According to DFT-HSE06, Sr3O(OH)4 (P-3m1, trigonal) has a theoretical electronic band gap of 5.01 eV.

At the DFT-r2SCAN level, La2NbO4 (I-4m2, tetragonal) shows a magnetic moment of 0.00 μ_B/atom.

According to r²SCAN+U+rVV10, Fe3S2Cl5 (Imm2) has a ρ of 2.97 g/cm3 and a signed distance to the hull of all other phases (positive above) of 229 meV per atom.

According to DFT-r2SCAN, CaNb2S6 (P1, triclinic) has a volume of 23.0 Å³/atom.

According to r²SCAN+rVV10, Bi2IrO7 (Cmmm, orthorhombic) has a ρ of 8.24 g/cm3, a signed distance to the hull of all other phases (positive above) of 184 meV per atom, an energy of cohesion of 4.10 eV atom⁻¹ and a density of states at the Fermi level of 0.25 per eV per atom.

According to DFT-r2SCAN, Fe3Ga5O12 (R3, rhombohedral) has a volume of 9.8 Å³/atom.

According to DFT-HSE06, Sr2DyOsO6 (C2/m, monoclinic) (remark: 4f levels left out) has a theoretical smallest direct gap of 2.39 eV and a bandgap calculated with spin–orbit coupling (SOC) of 2.05 eV.

According to r²SCAN+U, Fe2O(PO4) (C2/c, monoclinic) has a volume of 11.2 Å³/atom. As measured, Fe2O(PO4) (C2/c) has a volume of 11.10 Å³/atom (diffraction).

At the r²SCAN+rVV10 level, MoSiO5 (Pnma, orthorhombic) shows a ρ of 3.79 g/cm3, a signed distance to the hull of all other phases (positive above) of 69 meV per atom and an energy of cohesion of 6.02 eV atom⁻¹.

According to DFT-r2SCAN, Ti2Ga2N (P-3m1, trigonal) has a formation energy from the elements of -1.04 eV atom⁻¹.

At the DFT-r2SCAN level, WTc2O7(112) (I-4m2, tetragonal) shows an E_surf of 0.87 J/m2.

At the DFT-r2SCAN level, the (001) surface of Ta5Te (P4/mmm) shows an E_surf of 0.02 J/m2.

According to r²SCAN+rVV10, Mn2GeTe4 (P-4m2, tetragonal) has a G of 13 GPa and an E of 32 GPa.

According to DFT-r2SCAN, MgTi5Cr6Ge6(010) (Amm2, orthorhombic) has an E_surf of 1.90 J/m2.

At the DFT-r2SCAN level, Rb2SrBeH6 (P21/m, monoclinic) shows a ρ of 2.67 g/cm3, a signed distance to the hull of all other phases (positive above) of 77 meV per atom and an energy of cohesion of 2.49 eV atom⁻¹.

According to DFT-HSE06, SiS (Pmna) has a theoretical electronic band gap of 2.51 eV.